{"compound": "hexagonal AlRu3HfN3", "space_group": "P-6m2", "method": "LAK", "N(E) within ~0.4 eV of E_F [states/eV per atom]": 0.441}
{"compound": "MnCo2", "space_group": "P-3m1", "method": "DFT (r2SCAN)", "N(E) within ~0.4 eV of E_F [states/eV per atom]": 1.519}
{"compound": "hexagonal Y5Si3H", "space_group": "P6_3/mcm", "method": "DFT (r2SCAN)", "N(E) within ~0.4 eV of E_F [states/eV per atom]": 0.489}
{"compound": "monoclinic Pd2Se3S", "space_group": "Pc", "system": "at 3 GPa", "method": "rev-vdW-DF2", "N(E) within ~0.4 eV of E_F [states/eV per atom]": 0.560}
{"compound": "orthorhombic CrReO4", "space_group": "Immm", "system": "uniaxial [001] strain of +2.25%, laterally clamped", "measured": "unstrained CrReO4 (C2/m): ordered moment = 1.91 μB (for Cr, 2 K, neutron powder diffraction)", "method": "DFT (PBE)", "N(E) within ~0.4 eV of E_F [states/eV per atom]": 0.348, "maximum site-projected spin moment [Bohr magnetons]": 2.498, "strain energy per atom [meV atom⁻¹]": 5.774, "stress along the uniaxial loading direction (positive for tension) [GPa]": 8.182}
{"compound": "rhombohedral GaB12C2", "space_group": "R-3m", "method": "PBE+D3", "remark": "doubtful: the average over energy may be far from the value at the Fermi level itself, and can even change the other way", "N(E) within ~0.4 eV of E_F [states/eV per atom]": 0.126}
{"compound": "monoclinic MoWNb2S8", "space_group": "Cm", "system": "(100) in-plane biaxial strain of -1.2%", "method": "PBE+D3(BJ)", "remark": "doubtful", "N(E) within ~0.4 eV of E_F [states/eV per atom]": 0.435}
{"compound": "trigonal WSiC2", "space_group": "P3m1", "system": "38% unlike-species pairs, P3m1 ordering", "method": "rev-vdW-DF2", "N(E) within ~0.4 eV of E_F [states/eV per atom]": 0.378}
{"compound": "Ni2Co3AgAl6", "space_group": "P-3m1", "method": "SCAN", "N(E) within ~0.4 eV of E_F [states/eV per atom]": 0.606}
{"compound": "orthorhombic Nb2Hf3Ti2C7", "space_group": "Imm2", "system": "at 5 GPa", "method": "DFT (PBEsol)", "N(E) within ~0.4 eV of E_F [states/eV per atom]": 0.242}
{"compound": "monoclinic MoTiHf2Si2", "space_group": "P2_1/m", "method": "WC", "N(E) within ~0.4 eV of E_F [states/eV per atom]": 0.592, "spin polarization near the Fermi level [%]": -10.39, "maximum site-projected spin moment [Bohr magnetons]": 0.397}
{"compound": "orthorhombic MoNb3O8", "space_group": "C222", "system": "uniaxial strain ∥ [001]: -1.5%", "method": "DFT (PBEsol)", "N(E) within ~0.4 eV of E_F [states/eV per atom]": 0.173, "strain energy per atom [meV atom⁻¹]": 2.058, "stress along the uniaxial loading direction (positive for tension) [GPa]": -3.512}
{"compound": "monoclinic Al4Fe2Be5", "space_group": "C2/m", "system": "(001) in-plane biaxial strain of +2.4%", "method": "DFT (PBEsol)", "N(E) within ~0.4 eV of E_F [states/eV per atom]": 0.379}
{"compound": "rhombohedral Co8MoNb2Ta", "space_group": "R3m", "system": "(0001) in-plane biaxial strain of +1%", "method": "DFT (PBEsol)", "N(E) within ~0.4 eV of E_F [states/eV per atom]": 1.506, "spin polarization near the Fermi level [%]": -3.65, "maximum site-projected spin moment [Bohr magnetons]": 0.275, "strain energy per atom [meV atom⁻¹]": 3.565, "mean in-plane stress (negative in compression) [GPa]": 5.061}
{"compound": "trigonal Ta2ZrC3", "space_group": "P-3m1", "system": "+3.6% equibiaxial strain in (0001), other strain components zero", "method": "LAK", "N(E) within ~0.4 eV of E_F [states/eV per atom]": 0.269}
{"compound": "hexagonal V3Al3N8", "space_group": "P-6", "system": "uniaxial strain ∥ [1-100]: +1.6%", "method": "DFT (PBE)", "remark": "doubtful", "N(E) within ~0.4 eV of E_F [states/eV per atom]": 0.164}
{"compound": "monoclinic Ti4Zr3N7", "space_group": "C2/m", "method": "DFT (PBEsol)", "N(E) within ~0.4 eV of E_F [states/eV per atom]": 0.400, "shear modulus (VRH average) [GPa]": 170.1, "Young's modulus (Voigt–Reuss–Hill average) [GPa]": 422.8}
{"compound": "trigonal Co6TiGe3Si3", "space_group": "P3m1", "method": "DFT (PBE)", "N(E) within ~0.4 eV of E_F [states/eV per atom]": 0.747, "spin polarization near the Fermi level [%]": -0.95, "maximum site-projected spin moment [Bohr magnetons]": 0.155}
{"compound": "tetragonal Ni9PtCo2", "space_group": "P4/mmm", "method": "DFT (PBEsol)", "N(E) within ~0.4 eV of E_F [states/eV per atom]": 1.403, "spin polarization near the Fermi level [%]": -63.28, "maximum site-projected spin moment [Bohr magnetons]": 1.730}
{"compound": "monoclinic Ni5Ge3", "space_group": "C2/c", "system": "at 15 GPa", "method": "DFT (PBEsol)", "N(E) within ~0.4 eV of E_F [states/eV per atom]": 0.494}
{"compound": "trigonal TaSiC2", "space_group": "P3m1", "system": "38% unlike-species pairs, P3m1 ordering", "method": "DFT (PBE)", "N(E) within ~0.4 eV of E_F [states/eV per atom]": 0.311}
{"compound": "cubic ZnFe5O8", "space_group": "F-43m", "method": "DFT (PBE)", "remark": "doubtful", "N(E) within ~0.4 eV of E_F [states/eV per atom]": 0.510, "spin polarization near the Fermi level [%]": -41.32}
{"compound": "monoclinic Ti3WO8", "space_group": "Cm", "method": "PBEsol+U", "N(E) within ~0.4 eV of E_F [states/eV per atom]": 0.192}
{"compound": "monoclinic VTi3Hf2N6", "space_group": "Cm", "method": "WC", "N(E) within ~0.4 eV of E_F [states/eV per atom]": 0.404}